DFT results

HSE06 run on FeSi4P4 [P1] finished: calculated electronic band gap = 1.9 eV; vs experiment: band gap = 1.18 eV (powder, diffuse reflectance)
r2SCAN run on CsYZnTe3 [Cmcm] finished: r2SCAN electronic dielectric constant = 6.07
r2SCAN run on Rb3AlO3 [C2/m, No. 12] finished: heat of formation = -2.1 eV per atom
PBEsol run on LaPd5 [P6/mmm] finished: heat of formation = -0.6 eV per atom
r2SCAN run on ReAl2 [Fddd] finished: mass density = 9.27 g/cc, energy relative to competing phases = 58 meV per atom, cohesive energy Ec = 5.18 eV per atom, density of states at the Fermi level = 0.68 per eV per atom
r2SCAN run on Zr3GeO8 [I-42m, No. 121] (remark: without LO-TO splitting) finished: top zone-centre optical mode = 756 cm-1
r2SCAN with independent particles and HSE06's gap, where absorption reaches 1 per μm run on Rb2HfO3 [Cmcm, No. 63], gap: HSE06, wavelength: 589, thickness: 500 (remark: 0.59 eV above the gap) finished: photon energy at which the absorption coefficient reaches 1 μm⁻¹ = 5.69 eV
HSE06 run on In3AsTe6 [P-1, No. 2] finished: electron complexity factor (HSE06) = 1.9, HSE06 conduction-band effective mass in the light-mass direction = 0.24 m_0, me* (HSE06, heaviest direction) = 0.88 m_0, smallest HSE06 direct gap between the first and second conduction bands near the band edge = 0.12 eV, assured HSE06 conduction-band complexity factor = 1.9, assured conduction-band density of states effective mass at the HSE06 level = 0.55 m_0
r2SCAN run on ordered Cd0.25Zn0.75S [P-43m, No. 215], (310) face finished: γ_surf = 0.7 J m⁻²
HSE06 run on AlSiCN [Pmn21, No. 31] finished: heat of formation = -0.8 eV per atom
PBEsol run on La4CoSn [C2/m, No. 12], (010) face, no spin finished: vacuum work function = 3.0 eV
r2SCAN, with independent particles run on CoBe2 [Cmcm, No. 63] finished: thin-film extinction coefficient (k) at λ = 193 nm = 1.65, refractive index n of the film at 193 nm = 1.54, thickness needed to block 193 nm light to OD 3 = 66 nm
r2SCAN+rVV10 run on V3Mn4Al [Pmmm, No. 47] finished: largest atomic magnetic moment = 2.92 Bohr magnetons, Js = 0.44 T, magnitude of the spin polarization at the Fermi level = 62 %
Boltzmann equation in r2SCAN run on AgHg2GaS4 [I-42m, No. 121] finished: off-diagonal fraction κOD/κL at 300 K (BTE, r2SCAN) = 36.11 %, ratio of maximum to minimum directional lattice thermal conductivity at 300 K from the Boltzmann transport equation with the r2SCAN functional = 1.53, lattice thermal conductivity along the least conductive direction at 300 K (r2SCAN) = 0.276 W/(m·K), r2SCAN BTE mode-averaged phonon linewidth normalized by frequency at 300 K = 7.97 %, directionally averaged lattice thermal conductivity κL at 300 K from the r2SCAN phonon BTE = 0.37 W/(m·K)
HSE06 run on Tl2MgSiTe4 [I-42m] finished: calculated smallest direct band-gap energy Eg,dir = 1.15 eV
Boltzmann equation in r2SCAN run on quartz (SiO2) [P3221, No. 154] finished: off-diagonal fraction κOD/κL at 300 K (BTE, r2SCAN) = 6.00 %, ratio of maximum to minimum directional lattice thermal conductivity at 300 K from the Boltzmann transport equation with the r2SCAN functional = 1.77, lattice contribution to the thermal conductivity along the least conducting axis at 300 K, calculated by solving the BTE with the r²SCAN functional = 4.76 W/(m·K), r2SCAN average phonon linewidth-to-frequency ratio at 300 K = 1.8 %, orientationally averaged κ_lat at 300 K from r2SCAN = 5.98 W/(m·K); vs experiment: thermal conductivity = 7.1 W/(m K) (quartz, approximate value for the rock-forming mineral)